## AgPS in Pnma
DFT (LDA) results
ΔH$_{f}$: -0.2 eV per atom

## La$_{2}$CuSbS$_{5}$ in Ima2
DFT (r2SCAN) results
remark: without LO-TO splitting
highest Γ-point phonon frequency: 347 cm⁻¹

## ZnLuGaSe$_{2}$STe in P1
DFT (PBEsol) results
minimum optical phonon frequency ω$_{min}$ at the Γ point (imaginary modes negative): 39.27 cm⁻¹
mean clamped-ion dielectric constant: 7.525
mean long-wavelength refractive index: 2.743

## ZnIn$_{3}$SbTe$_{4}$ in P1
DFT (LDA) results
theoretical lowest direct band-gap energy E$_{dir}$: 0.691 eV

## intermetallic HfZrCu in P4/nmm
DFT (PBEsol) results
V/N: 18 Å^3/atom

## KHS in P2$_{1}$/m, +2.4% biaxial strain parallel to (001)
r2SCAN+D3(BJ) results
remark: without LO-TO splitting
highest Γ-point phonon frequency: 2653 cm⁻¹

## Ba$_{2}$Ca$_{2}$As$_{2}$O in I4/mmm
SCAN results
hole effective mass m$_{h}$* harmonically averaged over directions: 0.298 m0

## FrScS$_{2}$ (francium scandium sulfide) in P6$_{3}$/mmc
DFT (PBEsol) results
remark: without LO-TO splitting
highest Γ-point phonon frequency: 350 cm⁻¹

## Cu₂GeS₃TeZn in Cm, No. 8
hybrid DFT (HSE06) results
lattice parameter along the a axis: 7.837 Å
cell length b: 7.678 Å
unit cell dimension c: 6.742 Å
density: 4.875 g/cm^3
nearest-neighbor distance averaged over all atoms: 2.326 Å
interaxial angle β in the conventional cell: 124.8 deg

## FeRu3 in C2/m
hybrid DFT (HSE06) results
remark: not the ground state
ΔH$_{f}$: 0.1 eV per atom

## intermetallic Y$_{2}$Rh$_{3}$Cu in R-3m
DFT (PBEsol) results
resistivity ρ at 300 K: 27 μΩ cm

## In$_{2}$Ga$_{2}$AlSb$_{5}$ (indium gallium aluminum antimonide) in I-4m2
DFT (PBEsol) results
shear modulus (VRH average): 25.45 GPa
E$_{Hill}$: 64.84 GPa
second-order elastic constant C$_{11}$: 86.04 GPa
second-order elastic constant C$_{12}$: 21.19 GPa
second-order elastic constant C$_{13}$: 36.02 GPa
second-order elastic constant C$_{33}$: 71.15 GPa

## CsCa4P2As in P4/mmm
r2SCAN+D3(BJ) results
V/N: 34 Å^3/atom

## CaNi$_{2}$Si$_{2}$N in I4/mmm
hybrid DFT (HSE06) results
remark: without LO-TO splitting
highest Γ-point phonon frequency: 963 cm⁻¹

## Lu2O2Se in P-3m1
DFT (PBEsol) results
minimum optical phonon frequency ω$_{min}$ at the Γ point (imaginary modes negative): 101.3 cm⁻¹
mean clamped-ion dielectric constant: 5.861
mean long-wavelength refractive index: 2.421
signed birefringence (n$_{ε}$ − n$_{ω}$): -0.024

## B$_{3}$N$_{2}$P in I-4m2, [110] axis strained uniaxially by -2.4%
PBEsol on HSE06 bands+SOC results
remark: doubtful
hole mobility along the stress direction at 300 K: 231.3 cm²/(V s)

## TiCo4Ge3 in I4/mmm
PET-OMat-S (machine-learned potential) results
incompressibility: 158 GPa

## Ba$_{2}$HgP$_{2}$ (barium mercury phosphide) in I4/mmm
DFT (PBEsol) results
minimum optical phonon frequency ω$_{min}$ at the Γ point (imaginary modes negative): 36.21 cm⁻¹

## Be$_{4}$SO$_{3}$ in Cm
HSE12s results
theoretical E$_{gap}$: 3.9 eV

## TaTe$_{4}$ (tantalum telluride) in P4/mcc
DFT (LDA) results
V/N: 28 Å^3/atom
experimental value: TaTe4 (P4cc): volume = 28.89 Å³/atom (diffraction)

## Zn$_{2}$GeTe$_{4}$ in I-4
r2SCAN+rVV10 results
hole effective mass m$_{h}$* harmonically averaged over directions: 0.217 m0

## ZnFeSb (zinc iron antimonide) in P4/nmm
DFT (PBEsol) results
remark: doubtful: two programs disagree under PBEsol
average DOS within approximately ±0.2 eV of the Fermi level: 0.742 states/eV per atom

## LaMn$_{2}$Ga$_{2}$C (lanthanum manganese gallium carbide) in P4/mmm
DFT (PBEsol) results
average DOS within approximately ±0.4 eV of the Fermi level: 0.606 states/eV per atom
spin polarization near the Fermi level: -24.75 %
maximum zone-centre vibrational frequency of the computational cell: 632.5 cm⁻¹
maximum atom-resolved spin moment: 0.831 μ_B

## Nb3MoS8 in R3m
HSE06+D3(BJ) results
ΔH$_{f}$: -1.2 eV per atom

## In$_{2}$GaAl$_{2}$N$_{5}$ (indium gallium aluminum nitride) in R3m, uniaxial strain ∥ [1-100]: +2%, transverse dimensions constant
DFT (r2SCAN) results
remark: doubtful
total (electronic + ionic) dielectric constant: 11

## intermetallic Co$_{2}$RhNi$_{3}$Mg$_{6}$ in Immm, -1% biaxial strain parallel to (001)
DFT (PBEsol) results
theoretical E$_{gap}$: 0.0 eV

## intermetallic TaPdCu in P-6m2
hybrid DFT (HSE06) results
average DOS within approximately ±0.2 eV of the Fermi level: 0.566 states/eV per atom
average Fermi velocity: 6.098 10⁵ m/s
shear modulus (VRH average): 63.49 GPa
E$_{Hill}$: 172.3 GPa
second-order elastic constant C$_{11}$: 311.9 GPa
second-order elastic constant C$_{12}$: 181.1 GPa

## MgHgZn$_{2}$Se$_{4}$ (magnesium mercury zinc selenide) in R3m
DFT (LDA) results
V/N: 24 Å^3/atom

## VTa$_{2}$NbC$_{4}$ (vanadium tantalum niobium carbide) in Cmmm
PET-MAD-S 1.6 (machine-learned potential) results
ΔH$_{f}$: -0.7 eV per atom

## Zr3Te in Pm-3n
DFT (PBEsol) results
ΔH$_{f}$: -0.4 eV per atom

## Al$_{2}$S$_{2}$Se in C2/m
HISS results
theoretical E$_{gap}$: 3.3 eV

## Hf$_{2}$ZrS$_{2}$Se$_{4}$ in C2/m, -2% biaxial strain parallel to (001)
rVV10 results
remark: without LO-TO splitting
highest Γ-point phonon frequency: 300 cm⁻¹